formula, space group, system, theory, calculated bandgap [eV], expt.
Zn3S2Se, P3m1, -1.2% biaxial strain in the (11-20) plane, GW (G0W0@PBEsol), 2.3, -
fluorite-type LuH2, Fm-3m, "+1.5% biaxial strain in the (110) plane, other dimensions held", DFT-LDA, 0.0, "unstrained LuH2 (cubic fluorite, Fm-3m): band gap 0 eV (metallic, no gap)"